Calculated properties

ZnRh5 (Cmmm, #65) by HSE06 hybrid DFT => E_f -0.1 eV atom⁻¹
GaYSe2 (R-3m, #166) by r2SCAN meta-GGA => atomic volume 27 Å³ per atom
Ga3Ni3Co3ZrHf2 (Imm2, #44) by TM => net spin moment 0.4 Bohr magnetons per atom
Cu2Mo (Fd-3m, #227) by r2SCAN meta-GGA => atomic volume 13 Å³ per atom
Ga4In3P6As (R3m, #160), biaxial ε∥ = -1.5%, (0001) plane by DFT (PBEsol) => strain energy 5.127 meV per atom, average in-plane stress (tensile positive) -2.466 GPa
La2FeCoO6 (R-3) by DFT (PBEsol) => Hill shear modulus 63.30 GPa, Hill Young's modulus EH 171.1 GPa, elastic modulus C11 273.6 GPa, elastic modulus C12 163.5 GPa, elastic modulus C13 135.7 GPa, elastic modulus C33 311.8 GPa
Cu2SrSiS3Se (P1, #1) by r2SCAN meta-GGA => reciprocal of the direction-averaged inverse hole effective mass 0.909 m_e, Hill shear modulus 20.28 GPa, Hill Young's modulus EH 52.85 GPa, VRH Poisson's ratio 0.303, polycrystalline P-wave velocity 4.200 km s⁻¹
Al6Cu3Sc2Hf (C2/m, #12) by optPBE-vdW => E_f -0.4 eV atom⁻¹
CaKRbH4 (I4mm, #107) by r2SCAN+D3(BJ) (remark: without LO-TO splitting) => maximum zone-center phonon frequency (no LO-TO splitting) 1249 1/cm
NaLaHf2O6 (R3) by DFT (PBEsol) => εs 36
CsGaTe2 (P-1) by r2SCAN meta-GGA => lowest optical phonon frequency at Γ (imaginary shown as negative) 17.45 1/cm, mean high-frequency relative permittivity 4.755, long-wavelength index of refraction (isotropic average) 2.181
NiCuAl (Cmcm), -1.2% biaxial strain in the (010) plane by r2SCAN meta-GGA => lowest optical phonon frequency at Γ (imaginary shown as negative) 85.11 1/cm
In2Ga2AsSbP2 (Pm) by PET-OMat-S (machine-learned potential) => E_f -0.2 eV atom⁻¹
CdSiN2 (R-3m, #166) by PET-OMat-S (machine-learned potential) => lowest optical phonon frequency at Γ (imaginary shown as negative) -144.3 1/cm
CoAl2 (P4/mmm, #123) by optB86b-vdW => DOS within ~0.4 eV of EF 0.447 states/eV per atom
Al3P2Sb (I-4m2, #119), uniaxial strain ∥ [001]: +2%, transverse dimensions constant by GW (G₀W₀@r2SCAN) => calculated energy band gap 1.7 eV
AsF4 (P1), at 1.5 GPa by DD-r2SCANH+SOC => calculated energy band gap 8.7 eV
Ag3C3N3Te2S (Cm) by DFT-LDA => me* 0.33 m_e
ordered ReS1.25Se0.75 (P3m1, #156) by EV93 => DOS within ~0.4 eV of EF 0.957 states/eV per atom
SnSi6C7 (I-4m2, #119) by GFN1-xTB (tight binding) (remark: without LO-TO splitting) => maximum zone-center phonon frequency (no LO-TO splitting) 794 1/cm
ReWMoS5Te (Cm, #8) by DFT-LDA => DOS within ~0.4 eV of EF 0.360 states/eV per atom, formation energy referenced to the Cm phases of Mo2ReS5Te and W2ReS5Te -6.561 meV per atom
B1 lead monoselenide, biaxial ε∥ = +2.4%, (110) plane by HSE12 => atomic volume 30 Å³ per atom [expt.: unstrained PbSe (Fm-3m): volume 28.71 Å³/atom (diffraction)]
Pt3ZrS3Se5 (Pm, #6) by r2SCAN+D3(BJ) => atomic volume 22 Å³ per atom
AlLaBr6 (Fm-3m, #225) by AM05 => me* 0.41 m_e